Computed values

Within HSE06, FeHf2LiO6 (space group Amm2) (remark: not the ground state) is found to have a net magnetic moment μ of 0.5 μB/atom. Within PBEsol, a sheet of ordered Ti0.5Zr0.5SeTe is found to have a workfunction of 5.1 eV. CdF2 (space group P4_2/mnm) was studied in GW (G0W0 from PBE), where its calculated Eg (direct) equals 5.534 eV. In the lab, CdF2 (Fm-3m) shows a smallest direct gap of 8.7 eV. Within PBEsol, MgO8Zr4 (space group R-3m) (constrained to the MgTi4O8 lattice) is found to have a ⟨dNN⟩ of 2.046 angstrom and a ⟨dNN⟩ (Zr site, 6-fold coordination) of 2.086 angstrom.